First-principles data

| formula | symmetry | system | theory | remark | result | measured |
|---|---|---|---|---|---|---|
| hexagonal RuCoSn2 | P6/mmm, No. 191 | - | DFT (PBEsol) | - | density 9.153 g/cm3; avg. NN distance r_NN 2.625 Å; unit-cell edge length a 5.408 Å; lattice parameter c 8.540 Å; mean distance d_avg of the 10 nearest atoms from the Ru site 2.711 Å | - |
| Ge3Si3N8 | C2 | +1.5% biaxial strain in the (100) plane | DFT (PBEsol) | - | calculated band-gap energy 2.85 eV | - |
| orthorhombic RuFe | Cmmm, No. 65 | - | SevenNet-l3i5 (machine-learned potential) | without LO-TO splitting | ω_max(Γ) 283 cm-1 | - |
| hexagonal MoReTe4 | P-6m2, No. 187 | - | r²SCAN+rVV10 | - | net magnetic moment μ 0.16 μ_B/atom | - |
| trigonal CoAgCu | P3m1, No. 156 | -1.5% biaxial strain in the (0001) plane | MACE-MPA-0 (machine-learned potential) | - | ΔE vs. the undeformed cell 6.021 meV atom⁻¹; avg. in-plane stress (+ = tension) -4.829 GPa | - |
| MgAgAs-type ScAuSn | - | -1.5% uniaxial strain along [001] | DFT (PBEsol) | - | frequency of the lowest Γ-point optical mode (negative values denote imaginary frequencies) 162.5 cm-1 | - |
| tetragonal In2GaAlN4 | I-4, No. 82 | +1.5% biaxial strain in the (001) plane | SevenNet-0+D3(BJ) (machine-learned potential) | - | volume 13.3 Å³/atom | - |
| GaAl2PAs2 | P3m1 | -2.4% biaxial strain in the (0001) plane | DFT (PBEsol) | - | ΔE vs. the undeformed cell 14.03 meV atom⁻¹; avg. in-plane stress (+ = tension) -4.395 GPa | - |
| hexagonal NdCo2Al9 | P6/mmm, No. 191 | - | DFT (PBE) | - | ΔH_f -0.39 eV per atom | - |
| AlB2-type tantalum diboride | - | +1.12% shear strain between [11-20] and [1-100] | PET-MAD-S 1.6 (machine-learned potential) | - | frequency of the lowest Γ-point optical mode (negative values denote imaginary frequencies) 412.1 cm-1 | - |
| In2PBr | R3m | - | HSE06@PBE | - | calculated band-gap energy 1.65 eV | - |
| cubic Ba3SrO4 | Pm-3m, No. 221 | +2.25% shear strain between [110] and [001] | DFT (r2SCAN) | - | calculated band-gap energy 2.50 eV | - |
| rhombohedral HfWCSi | R3m, No. 160 | - | DFT (PBEsol) | - | volume 14.0 Å³/atom | - |
| Ba2ZrTiO6 | P4/mmm | -2% uniaxial strain along [110] | MACE-MPA-0 (machine-learned potential) | - | volume 14.2 Å³/atom | - |
| AlB2-type scandium diboride | - | at 3 GPa | DFT (LDA) | - | near-Fermi-level density of states (DOS, window half-width ≈ 0.2 eV) 0.299 states/eV per atom; avg. Fermi velocity v_F 6.108 10⁵ m/s | - |
| hexagonal InSn | P63/mmc, No. 194 | -0.5% biaxial strain in the (11-20) plane | DFT (PBEsol) | without LO-TO splitting | ω_max(Γ) 127 cm-1 | - |
| monoclinic Pt3TeSSe4 | Cm, No. 8 | at 3 GPa | r²SCAN+D3(BJ) | - | volume 20.0 Å³/atom | - |
| TaNbAsP | Cm | -0.75% biaxial strain in the (010) plane | SevenNet-l3i5 (machine-learned potential) | - | volume 16.9 Å³/atom | - |
| tetragonal V3B2 | P4/mbm, No. 127 | +1.5% shear strain between [001] and [100] | DFT (PBEsol) | - | calculated band-gap energy 0.00 eV | unstrained V3B2 (P4/mbm): band gap = 0 eV (metallic, no gap) |
| Al4Se3S | - | sheet | DFT (r2SCAN) | doubtful | electron band mass 0.50 mₑ | - |
| monoclinic ZrH4 | C2/c, No. 15 | - | DFT (r2SCAN) | doubtful: it includes the strain energy of another functional's geometry | ΔH_f 0.56 eV per atom | - |
| hexagonal ScFeGe | P-62m, No. 189 | +0.5% biaxial strain in the (10-10) plane | DFT (LDA) | - | near-Fermi-level density of states (DOS, window half-width ≈ 0.2 eV) 1.141 states/eV per atom; degree of spin polarisation around E_F -52.27 %; maximum local spin moment 1.690 μ_B | unstrained ScFeGe (hexagonal Fe2P-type, P-62m): ordered moment = 0.53 μB (single crystal, for Fe, 4 K, single-crystal neutron diffraction) |
| tetragonal BaAl2PbO6 | P4/mmm, No. 123 | - | DFT (PBEsol) | - | near-Fermi-level density of states (DOS, window half-width ≈ 0.2 eV) 0.547 states/eV per atom | - |
| AgCu2Al | R-3m | - | PET-MAD-S 1.6 (machine-learned potential) | - | volume 13.6 Å³/atom | - |
| monoclinic La2Ru3Fe3Si4 | P2/m, No. 10 | -1% uniaxial strain along [010] | DFT (PBEsol) | - | maximum first-shell La–neighbour separation r_max 3.594 Å; average transverse strain 0.390 % | - |
| tetragonal BaSrIrO4 | I4mm, No. 107 | +4.5% shear strain between [100] and [001] | revPBE | - | near-Fermi-level density of states (DOS, window half-width ≈ 0.2 eV) 0.532 states/eV per atom | - |
| SnGe3S4 | Pm | -0.5% uniaxial strain along [100] | optB88-vdW | - | volume 23.2 Å³/atom | - |
| HfRu3Nb2N6 | P3m1 | - | MACE-MPA-0 (machine-learned potential) | doubtful: it relaxed to a cell whose proportions differ from the given one's by over 8% | volume 11.5 Å³/atom | - |
| tetragonal ScInP2 | P4/mmm, No. 123 | - | DFT (PBEsol) | - | ΔH_f -0.68 eV per atom | - |
| A7 antimony | - | +3.6% biaxial strain in the (0001) plane | PET-OMat-S (machine-learned potential) | without LO-TO splitting | ω_max(Γ) 144 cm-1 | unstrained Sb (R-3m): highest zone-centre phonon = 155.8 cm⁻¹ (single crystal, 7 K, femtosecond pump-probe reflectivity) |
| trigonal titanium disulfide | P-3m1, No. 164 | - | DFT (LDA) | - | volume 17.2 Å³/atom | volume = 19.14 Å³/atom (diffraction) |
| monoclinic TaNbWSi6 | P2, No. 3 | - | DFT (r2SCAN) | - | near-Fermi-level density of states (DOS, window half-width ≈ 0.2 eV) 0.271 states/eV per atom | - |